EAM (force field) gives monoclinic TiWAl6 intermetallic [C2/m, monoclinic] (remark: doubtful: it relaxed to a cell whose proportions differ from the given one's by over 8%) a bulk modulus B of 81 GPa.
DFT-PBE gives a neutral selenium vacancy in rock-salt SrSe [Fm-3m, cubic] (supercell size: 32 atoms, chemical potential limit: Se-rich) a formation energy of 4.6 eV.
DFT-PBEsol gives the (11-20) surface plane of trigonal gallium aluminum arsenide Ga3AlAs4 [P3m1, trigonal] (6.0 Å slab) an EA of 4.6 eV.
SCAN gives the (110) surface plane of monoclinic Ga2PAs [C2/m, monoclinic] (7.6 Å slab) (remark: doubtful: it includes the strain energy of another functional's geometry) a surface energy of 1.0 J/m².
MACE-MPA-0 (machine-learned potential) predicts that trigonal Sn3SeTe2 [P-3m1, trigonal] has an average volume per atom of 31 A^3/atom.
DFT-PBE predicts that the (110) surface of CoNiGeSi [Pmm2] (6.8 Å film) has a D(E) averaged from about 0.2 eV below to about 0.2 eV above EF of 0.683 states/eV per atom.
HSE06@PBE gives the (100) surface plane of tetragonal Mg2SnSiN4 [I-4, tetragonal] (4.7 Å slab) a calculated lowest direct bandgap of 1.748 eV.
PET-OMat-S (machine-learned potential) predicts that a neutral aluminum vacancy (next to 1 As and 3 P) in rhombohedral Al2PAs [R3m, rhombohedral] (28 atoms per supercell, pure elements as reference) has a formation energy of 4.9 eV.
PET-MAD-S 1.6 (machine-learned potential) predicts that Mg8SiGe3 [Pm-3m] has a formation enthalpy of -0.3 eV/atom.
PBE+D3(BJ) gives an atomically thin sheet of rhombohedral BiSbTe3 [R3m, rhombohedral] (number of layers: 1) a cleavage energy of 0.5 J/m².
Measurements on Sc (P63/mmc) find a volume of 25.00 Å³/atom (diffraction). PET-OMat-S (machine-learned potential) gives α-Sc an average volume per atom of 25 A^3/atom.
As measured, LiNbO3 (R3c) has an optical gap of 3.72 eV (single crystal, undoped). DFT-HSE06 gives ilmenite-type LiNbO3 [R-3] a calculated Eg of 5.5 eV.
DFT-PBE predicts that a neutral sulfur vacancy in tetragonal NbSF2 [P4/mmm, tetragonal] (32 atoms per supercell, pure elements as reference) has a formation energy of 2.6 eV.
DFT-r2SCAN predicts that a neutral nitrogen vacancy (next to 3 Si) in rhombohedral Zr3Si3N8 [R3, rhombohedral] (28 atoms per supercell, pure elements as reference) has a formation energy of 5.1 eV.
MACE-MPA-0 (machine-learned potential) gives the (10-10) surface plane of trigonal scandium indium gallium oxide Sc2InGaO6 [P-3m1, trigonal] (8.7 Å slab) a surface energy of 0.9 J/m².
DFT-PBEsol gives the (100) surface of VMoCo2Si2 [Pmn21] (5.3 Å film) an average distance from each atom to its closest neighbor of 2.296 Å, a film thickness measured between the outermost atomic centers of 4.109 Å and a minimum atomic pair distance r_min of 2.182 Å.